orthorhombic BaO3Pb, input structure in space group C2/m by DFT-PBE (remark: doubtful: it includes the strain energy of another functional's geometry) → energy difference ΔE with respect to the Pm-3m phase -33.57 meV atom⁻¹
HfS2, isolated sheet by DFT-PBE → CBM depth below vacuum 5.09 eV
GeSi in P21/m, biaxial ε∥ = +2%, (001) plane by DFT-PBE → V/N 22.8 Å³/atom
Cu3Au-type Au3Pd by DFT-PBE → mean density of states in a window of roughly ±0.2 eV centred on EF 0.346 states/eV per atom
Sn2F3I in Cmcm, +1% uniaxial strain along [100], other dimensions held by DFT (LDA) (remark: doubtful: the result may have an error that comes from the set-up or the analysis) → electron effective mass 0.36 mₑ
bronze-phase O2Ti, [001] axis strained uniaxially by +3.6% by AM05 → V/N 12.1 Å³/atom [experimental value: unstrained O2Ti (P42/mnm): volume = 10.41 Å³/atom (diffraction)]
CdI2-type Br2Ti, lattice fixed to that of TiTe2 by PBE+D3(BJ) → ⟨dNN⟩ 2.651 Å, avg. NN distance at the Br site (3 neighbors) 2.651 Å
B4CoFe3 in Pm by PET-OMat-S (machine-learned potential) → G_Hill 144.2 GPa, Young's modulus E in the Hill approximation 365.8 GPa, Poisson's ratio νH in the Hill approximation 0.269, longitudinal sound speed in the polycrystalline material 8.022 km/s, vt (polycrystal) 4.513 km/s, Debye temperature ΘD from the average sound velocity 750.3 K
AgLiNbO6Ta in R3, +2% strain along the [0001] axis, no transverse cell relaxation by DFT-PBEsol (remark: doubtful: it includes the strain energy of another functional's geometry) → strain energy per atom 9.433 meV atom⁻¹
NaAu2 in Fd-3m by DFT-PBEsol → calculated density 11.68 g/cm³, ⟨dNN⟩ 2.915 Å, cell length a 7.797 Å, avg. NN distance at the Au site (6 neighbors) 2.757 Å [experimental value: a = 7.81 Å (Cu2Mg type (C15))]
AuMn2Pd in Pmmm by DFT-PBEsol → magnetization M 0.00 μ_B/atom
K2SnGeBr6 in Pm by HSE06@PBE → calculated energy gap 3.40 eV